- ordered In0.5Ga0.5Se (R3m): HSE06@PBE (remark: doubtful: the step to a band edge, which was taken from another method's bands, may not hold here) theoretical Eg 0.75 eV
- iron zinc oxide Fe5ZnO8 (F-43m), [110] axis strained by +2.4%, remaining dimensions unchanged: DFT (PBE) maximum local spin moment 3.835 μ_B, strain energy per atom 4.399 meV/atom, tension-positive uniaxial stress 5.724 GPa
- WS3 (tungsten trisulfide) (Pm-3m), +3% biaxial strain parallel to (001): optB88-vdW (remark: without LO-TO splitting) maximum zone-center phonon frequency (no LO-TO splitting) 367 cm^-1
- Sc2Al3B3N8 (Pm): LAK theoretical Eg 2.78 eV
- Zn3S2Te (P3m1): DFT (LDA) (remark: without LO-TO splitting) maximum zone-center phonon frequency (no LO-TO splitting) 339 cm^-1
- CuPt-ordered In0.5Ga0.5Sb, P = 2 GPa: DFT (r2SCAN) lowest q = 0 optical phonon frequency ν_opt (minus sign if imaginary) 34.49 cm^-1
- L21 CuNi2Sn: optB88-vdW mean atomic volume 13.6 Å³/atom [experimental value: volume = 13.05 Å³/atom (diffraction)]
- Ti2NbVO8 (Pmmm), -1.5% biaxial strain in the (001) plane: PET-OMat-S (machine-learned potential) strain energy per atom 8.687 meV/atom, mean biaxial stress (tension positive) -8.599 GPa
- Cd3SSeTe (Imm2): DFT (PBE) theoretical Eg 0.44 eV
- Fe2B (I4/mcm), spins alternating (001) planes: DFT (LDA) DOS near EF (about ±0.4 eV) 1.431 states/eV per atom, maximum local spin moment 0.529 μ_B, ΔE relative to the FM-initialized calculation 46.70 meV per Fe atom [experimental value: Fe2B (tetragonal CuAl2-type, I4/mcm): ordered moment = 1.9 μB (for Fe)]
- ordered Hf0.8Zr0.2N (R-3m), P = 5 GPa: DFT (PBEsol) theoretical Eg 0.00 eV
- erbium thallium selenide ErTlSe2 (R-3m): DFT (PBEsol) crystal density 8.045 g cm⁻³, avg. NN distance rNN 2.934 Å, unit-cell parameter a 4.117 Å, c-axis length 22.34 Å, ⟨dNN⟩ (Se site, 6-fold coordination) 3.029 Å [experimental value: a = 4.107 Å (powder XRD); ErTlSe2 (monoclinic): density = 7.56 g/cm³ (X-ray)]
- Ru2Ni intermetallic (C2/m), -1.5% biaxial strain parallel to (001): DFT (PBEsol) theoretical Eg 0.00 eV
- BaBiNaO6Zr (P42/mmc): DFT (PBE) (remark: doubtful) effective mass of electrons 0.34 mₑ
- Ruddlesden-Popper Ba2O4Zr (I4/mmm): PET-MAD-S 1.6 (machine-learned potential) mean atomic volume 16.9 Å³/atom [experimental value: volume = 17.16 Å³/atom (diffraction)]
- ordered Mo0.5W0.5O3 (P4mm), +2.4% biaxial strain parallel to (110), zero out-of-plane strain: WC (remark: doubtful: the cells may differ in a second way, such as a distortion that only some of them made, so their differences needn't come from the stated change) effective mass of electrons 0.47 mₑ